DFT results

According to r2SCAN, Co_Fe in Sr3RuFe2O9 (space group #164) (1 in 6) has a lattice constant a of 5.477 Å, a lattice constant c of 6.721 Å, a mean distance from the doped site to its 6 nearest neighbours of 1.914 Å and a change in volume per atom of -0.924 %.
At the r2SCAN level, Pd12Ag3Ge (space group #123) shows a lattice constant a of 4.003 Å and a lattice constant c of 15.26 Å.
According to rev-vdW-DF2, SrCd2Ge2 (space group I4/mmm) (remark: doubtful: it includes the strain energy of another functional's geometry) has a formation energy of -0.32 eV per atom.
At the r2SCAN+SOC level, Sr4Mg5La (space group #123) (remark: doubtful: it includes the strain energy of another functional's geometry) shows a formation energy of -0.06 eV per atom.
According to r2SCAN, Ti2Ni9Zn (space group #123) has a lattice constant a of 3.570 Å and a lattice constant c of 10.60 Å.
According to r2SCAN, Sr substituting for La (site 2 of 2) in La2YScO6 (space group R3) (1 in 6) has a net spin moment of the cell of 1 μB and a largest spin moment on one atom of 0.155 μB.
According to PBEsol, Vac_B⁰ in a sheet of B2S2O9 (52-atom cell) (remark: doubtful) has an ionization energy of 9.05 eV.
At the PET-OMat-S (machine-learned potential) level, Pd5Au7 (space group #12) shows a formation energy of -0.09 eV per atom.
According to PBEsol, K substituting for Ba in BaHgSnS4 (space group Ama2) (1 in 4) has a substitution energy of 3.55 eV.
At the SOGGA level, Sc_Hf in HfPt2Ni (space group #123) (1 in 8) (remark: doubtful) shows a density of states within about 0.4 eV of the Fermi level of 0.259 states/eV per atom.
According to HSE06, Ti_Mo in MoP2 (space group #36) (1 in 12) (remark: doubtful: it includes the strain energy of another functional's geometry) has a substitution energy of -0.47 eV.
According to PBEsol, BaPb2Br3I3 (space group #174) has a hole mass (harmonic mean over directions) of 0.680 m_e, a shear modulus (Hill average) of 14.96 GPa, a Young's modulus (Hill average) of 39.39 GPa, a highest zone-centre vibration of the computed cell of 132.1 cm⁻¹, a Poisson's ratio (Hill average) of 0.317 and a longitudinal speed of sound in a polycrystal of 2.890 km/s.
According to r2SCAN, Vac_S⁰ (site 4 of 4) in ScBiS2 (space group #1) (32-atom cell) has a mean outward shift of the defect site's first shell of neighbours of 0.359 Å.
At the PBEsol level, Al3InGa2Te6 (space group #8) shows a density of states within about 0.4 eV of the Fermi level of 0.369 states/eV per atom and an energy of mixing from In2GaTe3 and Al2GaTe3 in the C2/m structure of 1.671 meV/atom.
At the PBEsol level, a (101) slab of V5Cr4Ni (space group #123) (5.7 Å film) shows a work function of 3.86 eV.
At the PBEsol level, a (100) slab of CaMnF6 (space group #12) (7.8 Å film) shows an electron affinity of 5.94 eV.
At the AM05 level, a (11-20) slab of BaCa2Mg2In2 (space group #166) (7.6 Å film) shows a work function of 2.36 eV.
In experiments on Al0.5In0.5N (alloy, wurtzite, P63mc), the optical gap is 2.56 eV (film, sputtered on sapphire, degenerate n-type 10^20-10^21 cm-3, Burstein-Moss shifted). According to AM05, the (010) surface of InAlN2 (space group Pna21) (13.3 Å film) has a theoretical smallest direct gap of 1.448 eV.
In the lab, GaS (3-layer polytype, R-3m) shows a band gap of 2.55 eV (film, room-temperature photoluminescence). According to DD-RSH-CAM, Ge_Ga in GaS (space group #166) (1 in 14) has a theoretical widest gap near the Fermi level of 1.396 eV, a theoretical gap between filled and empty levels of 0.855 eV, a net spin moment of the cell of 1 μB and a largest spin moment on one atom of 0.170 μB.
According to SCAN+rVV10, a (100) slab of V7Mo2 (space group #12) (9.0 Å film) (remark: doubtful: it includes the strain energy of another functional's geometry) has a surface energy of 3.31 J/m².
At the LDA level, K2IrBr6 (space group #12) shows a density of states within about 0.4 eV of the Fermi level of 0.763 states/eV per atom and a largest spin moment on one atom of 0.000 μB.
According to r2SCAN, Cd4HgS3Se2 (space group #160) has a lattice constant a of 4.240 Å, a lattice constant c of 51.91 Å, a density of 5.575 g/cm³, a mean distance to the nearest neighbour of 2.580 Å and a shortest distance between two atoms of 2.546 Å.
In experiments on Cu0.4Au0.6 (alloy), the mean surface energy is 0.91 J/m² (1123 K). At the r2SCAN level, a (001) slab of Au3Cu2 (space group #71) (7.5 Å film) shows a surface energy of 1.11 J/m².
At the HSE06 level, Vac_Cr⁰ in CrIr2Rh (space group #139) (32-atom cell, from the pure elements) (remark: doubtful: it includes the strain energy of another functional's geometry) shows a formation energy of 2.10 eV.